Computed values

GdMnO<sub>3</sub> (Pnma, orthorhombic) by rev-vdW-DF2 => spin moment of gadolinium 6.77 μB, spin moment of manganese 3.23 μB
GGG (Gd<sub>3</sub>Ga<sub>5</sub>O<sub>12</sub>) by optB88-vdW => spin moment of gadolinium 6.83 μB
GdB<sub>6</sub> (Pm-3m, cubic) by DFT (PBE) => spin moment of gadolinium 6.77 μB; vs measured: ordered moment = 6.9 μB (for Gd, neutron diffraction)
GdPt (Pnma, orthorhombic) by BLYP => spin moment of gadolinium 6.92 μB
GdAg2 (I4/mmm) by revPBE => spin moment of gadolinium 7.00 μB
GdPt<sub>2</sub> (Fd-3m, cubic) by DFT (PBEsol) => spin moment of gadolinium 6.94 μB
GdPdBi (F-43m) by rev-vdW-DF2 => spin moment of gadolinium 6.95 μB
Ba<sub>3</sub>Gd<sub>2</sub>P<sub>4</sub>S<sub>16</sub> (Pbcn, orthorhombic) by PBE+D3 => spin moment of gadolinium 6.89 μB
huntite-type GdFe<sub>3</sub>(BO<sub>3</sub>)<sub>4</sub> by r2SCAN+D4 => spin moment of gadolinium 6.90 μB, spin moment of iron 3.94 μB
GdAgGe (P-62m) by vdW-DF3-opt2 => spin moment of gadolinium 6.95 μB
Gd(NO3)(OH)2 (P21) by DFT (r2SCAN) => spin moment of gadolinium 6.89 μB
C15 GdIr<sub>2</sub> by DFT (LDA) => spin moment of gadolinium 6.95 μB
CsCl-type GdRh by DFT (PBEsol) => spin moment of gadolinium 6.95 μB, spin moment of rhodium 0.07 μB
rock-salt GdN by r2SCANh => spin moment of gadolinium 6.95 μB; vs measured: GdN (Fm-3m): ordered moment = 7 μB (film, 79.4 nm, for Gd, SQUID saturation magnetisation)
GdScO3 (Pnma) by BEEF-vdW => spin moment of gadolinium 6.82 μB
Ca<sub>4</sub>GdO(BO<sub>3</sub>)<sub>3</sub> (Cm, monoclinic) by PBE+D3 => spin moment of gadolinium 6.77 μB
hcp Gd by DFT (PBEsol) => spin moment of gadolinium 7.22 μB; vs measured: ordered moment = 6.44 μB (single crystal, for Gd, local 4f moment by spin density integration, below saturation at unstated measurement temperature, excludes conduction electron polarization, polarized neutron diffraction)
GdFeO3 perovskite by LAK => spin moment of gadolinium 6.91 μB, spin moment of iron 3.90 μB
C15 GdFe2 (Fd-3m) by hybrid DFT (HSE06) => spin moment of gadolinium 7.79 μB, spin moment of iron 3.01 μB
GdVO4 (I41/amd) by PBE0 => spin moment of gadolinium 6.89 μB
GdNi (Cmcm) by BLYP => spin moment of gadolinium 6.96 μB, spin moment of nickel 0.02 μB; vs measured: ordered moment = 0.12 μB (for Ni, roughly, spin and orbital parts together, opposite to the Gd moments, at 25 K, by x-ray magnetic circular dichroism, on a polycrystal)
orthorhombic GdAlO<sub>3</sub> by BLYP => spin moment of gadolinium 6.80 μB; vs measured: ordered moment = 6.1 μB (for Gd, below 0.83 of the Néel temperature, neutron diffraction)
Gd<sub>4</sub>GaSbS<sub>9</sub> (Aea2, orthorhombic) by r2SCAN+rVV10 => spin moment of gadolinium 6.97 μB
BaGd<sub>2</sub>ZnO<sub>5</sub> (Pnma, orthorhombic) by DFT (PBEsol) => spin moment of gadolinium 6.78 μB
Ba2GdInTe5 (Cmc21) by r2SCANh => spin moment of gadolinium 7.05 μB